Compound	Symmetry	Case	measured	Method	Result
CoNiCu3	Imm2	at 20 gigapascals	-	SevenNet-0 (machine-learned potential)	volume 10 Å³ per atom
GaAl2N3	Imm2	-	GaAl2N3 (alloy, P63mc): refractive index 2.176 (film, in the basal plane, prism coupling at 632.8 nm)	B3LYP	onset of strong absorption (10 per μm) 5.856 eV; reflectance at 589 nm 11.95 %; refractive index at 589 nm 2.057; extinction coefficient at 589 nm 0.000; refractive index at 193 nm 2.526; extinction coefficient at 193 nm 0.224
ThRhSb	F-43m	-	-	r²SCAN+SOC	volume 25 Å³ per atom
MoCo3	P-6m2	-	-	PBEsol+DMFT	largest lasting moment of a d shell in the paramagnet 0.753 μB; largest instantaneous moment of a d shell 1.743 μB; mass enhancement of the quasiparticles 1.911